First-principles data

aluminum orthotantalate (AlTaO4) (space group P-4m2, tetragonal), P = 8 GPa
functional: r2SCANh
computed band gap: 4.35 eV

Ge3Si (space group P-4m2, tetragonal), +2% [001] uniaxial strain
functional: Tersoff (force field)
strain-induced change in total energy: 3.059 meV per atom
σ (uniaxial, tension positive): 2.244 GPa

VSnS2Se2 (space group P3m1, trigonal), ε_biax = -1.6% in the (0001) plane
functional: r2SCAN+D3(BJ)
computed band gap: 0.00 eV

Fe2CoNi (space group P4/mmm, tetragonal), P = 2.5 GPa
functional: DFT (PBEsol)
relative change in volume ΔV/V0: -1.139 %

CoNi2Cu (space group R3m), -1.2% uniaxial strain along [11-20]
functional: DFT (PBE)
mean ε_trans: 0.344 %

γ′-Ni3Al (space group Pm-3m)
functional: DFT (PBE)
incompressibility: 180 GPa
observed: bulk modulus 179 GPa (from single-crystal elastic moduli)

SnSi2S6 (space group C2)
functional: mBJ
hole eff. mass (directional harmonic avg.): 1.843 m_0

W4SSe7 (space group P3m1, trigonal), ε_biax = +1.2% in the (0001) plane
functional: GFN1-xTB (tight binding)
hole eff. mass (directional harmonic avg.): 0.786 m_0
strain-induced change in total energy: 3.395 meV per atom
average in-plane stress (σxx + σyy)/2 (tensile > 0): 2.379 GPa

K2SrNiN6O12 (space group Fm-3, cubic)
functional: DFT (PBEsol)
V/N: 12.8 Å³/atom
observed: volume 13.18 Å³/atom (diffraction)

NbWMo (space group Fmm2, orthorhombic), ε_biax = +3.6% in the (001) plane
functional: DFT (PBEsol)
average DOS within approximately ±0.2 eV of the Fermi level: 0.511 states/eV per atom
mean Fermi velocity ⟨vF⟩: 7.573 10⁵ m/s
strain-induced change in total energy: 46.66 meV per atom
average in-plane stress (σxx + σyy)/2 (tensile > 0): 12.25 GPa

perovskite SrTaNO2
functional: DFT (r2SCAN)
computed min. direct gap: 1.270 eV
observed: band gap 2.2 eV (perovskite)

Mg2AsO5 (space group Pnnm, orthorhombic), -1% [010] uniaxial strain
functional: DFT (PBEsol)
lattice constant a: 8.244 Å
lattice constant b: 8.305 Å
length of lattice vector c: 6.157 Å
ρ_calc: 3.207 g cm⁻³
⟨dNN⟩: 1.809 Å
smallest first-neighbour distance of arsenic: 1.711 Å

aktashite (Cu6Hg3As4S12), +1.5% [0001] uniaxial strain
functional: MACE-MPA-0+D3(BJ) (machine-learned potential)
softest optical mode frequency at q = 0 (negative if unstable): 35.31 cm⁻¹

Si2CGe (space group Pm, monoclinic), [001] axis strained by +2.4%, remaining dimensions unchanged
functional: DFT (PBEsol)
average DOS within approximately ±0.2 eV of the Fermi level: 0.108 states/eV per atom

HfZrSe4 (space group I41/a, tetragonal)
functional: DFT (PBEsol)
ρ_calc: 6.968 g cm⁻³
⟨dNN⟩: 2.610 Å
lattice constant a: 6.472 Å
length of lattice vector c: 13.33 Å
closest interatomic contact involving zirconium: 2.733 Å

alpha′-NaV2O5, starting from the Pmmn structure
functional: DFT (PBE)
maximum spin magnetic moment on a single atom: 0.628 μ_B

Ag2Cu3Al3 (space group C2/m, monoclinic)
functional: DFT (r2SCAN)
smallest first-neighbour distance of copper: 2.503 Å
maximum distance from Cu to its first-shell neighbors: 3.257 Å

BaSrTi2O6 (space group Amm2), +1.2% shear strain between [010] and [001]
functional: DFT (PBEsol)
computed min. direct gap: 2.432 eV
observed: BaSrTi2O6 (alloy, Pm-3m): smallest direct gap 3.96 eV (film, optical transmittance)

ilmenite-type LiNbO3 (space group R-3), +2.4% biaxial strain in the (10-10) plane
functional: DFT (PBEsol)
computed min. direct gap: 3.869 eV
observed: unstrained LiNbO3 (R3c): smallest direct gap 4.3 eV (single crystal, 298 K, direct transition)

gallium monoselenide (GaSe), two-dimensional structure
functional: DFT (PBE)
IP: 5.81 eV

In6SbAs5 (space group P3m1, trigonal), -1% [0001] uniaxial strain
functional: DFT (PBEsol)
V/N: 29.1 Å³/atom

hafnium(IV) carbide (HfC) (space group P63mc, hexagonal)
functional: DFT (PBE)
ρ_calc: 10.06 g cm⁻³
⟨dNN⟩: 2.160 Å
lattice constant a: 3.664 Å
length of lattice vector c: 10.82 Å
mean distance between the hafnium site and the 4 closest atoms: 2.179 Å
observed: HfC (face-centred cubic, Fm-3m): density 12.7 g/cm³ (theoretical density)

NbMo3S7Se (space group P3m1)
functional: DFT (r2SCAN)
remark: doubtful: it includes the strain energy of another functional's geometry
ΔEf: -0.97 eV per atom

KNaCr2Se4 (space group C2/m, monoclinic), moments aligned ferromagnetically
functional: SCAN
V/N: 22.0 Å³/atom

InGaNAs (space group R3m, rhombohedral), ε_biax = +1.2% in the (0001) plane
functional: PET-MAD-S 1.6 (machine-learned potential)
V/N: 19.3 Å³/atom

BiSbSTe2 (space group R3m, rhombohedral)
functional: DFT-LDA
ΔEf: -0.25 eV per atom

GaAlAsSb (space group R3m, rhombohedral), ε_biax = -3% in the (0001) plane
functional: DFT (PBE)
remark: doubtful: it includes the strain energy of another functional's geometry
strain-induced change in total energy: 38.03 meV per atom

Sc3InN4 (space group R-3m, rhombohedral), -1.5% [0001] uniaxial strain
functional: DFT (PBEsol)
hole eff. mass (directional harmonic avg.): 0.541 m_0
strain-induced change in total energy: 2.964 meV per atom
σ (uniaxial, tension positive): -5.294 GPa

In2GaAs3 (space group I-4m2), -3% biaxial strain in the (001) plane
functional: DFT (PBEsol)
strain-induced change in total energy: 13.40 meV per atom
average in-plane stress (σxx + σyy)/2 (tensile > 0): -2.780 GPa

Hg3Zn3SSe5 (space group P3m1, trigonal)
functional: DFT (PBEsol)
ρ_calc: 6.770 g cm⁻³
⟨dNN⟩: 2.500 Å
lattice constant a: 4.106 Å
mean distance between the mercury site and the 4 closest atoms: 2.620 Å

rock salt lithium bromide
functional: PBE+D3(BJ)
Voigt–Reuss–Hill shear modulus: 23.76 GPa
VRH Young's modulus: 57.24 GPa
elastic modulus C11: 66.27 GPa
elastic modulus C12: 15.32 GPa
elastic modulus C44: 22.67 GPa
observed: shear modulus 14.7 GPa (rock salt, 300 K, Hill average of single-crystal elastic constants, ultrasonic pulse), Young's modulus 37.67 GPa (NaCl structure, polycrystal, 298 K, Voigt-Reuss-Hill average of single-crystal constants, from single-crystal elastic constants), C11 39.4 GPa (single crystal, 298 K), C12 18.8 GPa (rock salt, single crystal), C44 19.1 GPa (rock salt, single crystal)

SnPtSe4, two-dimensional structure
functional: DFT (r2SCAN)
CBM depth below vacuum: 4.74 eV